Computed values

A neutral missing zinc atom (VZn) (site 1 of 4) in Hg2Zn4S3Se3 [P1] (24-atom cell) was studied in PBEsol (remark: doubtful), where its net spin magnetisation per cell equals 0.404 μ_B and its maximum local spin moment equals 0.058 μ_B. the Nb5Ru6Pt (001) surface [Immm] (19.0 Å film) was studied in r2SCAN+SOC (remark: doubtful: it includes the strain energy of another functional's geometry), where its surface energy equals 2.62 J/m². A chlorine-for-oxygen substitution (ClO) (2-fold site) in Rb3NaW2O8 [P-3m1] (1 in 24) was studied in HSE06, where its theoretical largest energy gap near the Fermi level equals 3.118 eV, its theoretical gap between the highest occupied and lowest unoccupied levels equals 2.398 eV and its net spin magnetisation per cell equals 1 μ_B. Within r2SCAN0, InGa5P6 [Pmm2] is found to have a theoretical largest energy gap near the Fermi level of 3.056 eV and a theoretical gap between the highest occupied and lowest unoccupied levels of 3.056 eV. the CsIF (110) surface [I4/mmm] (6.2 Å film) was studied in r2SCAN, where its theoretical minimum direct energy gap equals 2.603 eV. A neutral missing lead atom (VPb) (5-fold site) in lead zirconate titanate 50/50 [Cm] (40-atom cell, from the pure elements) was studied in PBEsol, where its formation energy equals 4.22 eV. A hydrogen-for-oxygen substitution (HO) (3-fold site) in YSeO3F [P2_1/c] (1 in 12) was studied in r2SCAN+rVV10, where its net spin magnetisation per cell equals 1 μ_B. Within PBEsol, an aluminum-for-tin substitution (AlSn) in orthorhombic dicadmium stannate (1 in 4) is found to have a net spin magnetisation per cell of 0.999 μ_B and a maximum local spin moment of 0.143 μ_B. ZrTiO4 [Pmma] was studied in r2SCAN, where its mean atomic volume equals 11.7 Å³ per atom. Sn substituting for Pd (8-fold site) in CoPd3Se6 [R-3] (1 in 12) was studied in r2SCAN, where its electronic density of states near the Fermi level (within about 0.4 eV) equals 0.457 states/eV per atom. In experiments on Cs3CdBr5 (I4/mcm), a = 9.563, c = 15.862 Å (diffraction). Within HSE06, Cs3CdBr5 [I4/mcm] is found to have an a of 9.781 Å and a unit-cell edge length c of 16.11 Å. A potassium-for-vanadium substitution (K_V) in zircon-type lanthanum orthovanadate (1 in 6) was studied in r2SCAN+D3(BJ), where its net spin magnetisation per cell equals 4 μ_B and its maximum local spin moment equals 0.844 μ_B. Within B3LYP, KCrTe2 [R-3m] is found to have a maximum local spin moment of 3.296 μ_B. Within r2SCAN, a two-dimensional (2D) nanosheet of FeCoTe4 [P2/m] (1 layer) (remark: doubtful) is found to have a spin polarization near the Fermi level of -21.90 %. An indium-for-scandium substitution (InSc) in rocksalt scandium monosulphide [Fm-3m] (1 in 27) was studied in r2SCAN, where its ΔE_sub equals 3.90 eV. Zr3TaPt2Ge4 [Cm] was studied in r2SCAN, where its Debye temperature (elastic) equals 288.2 K.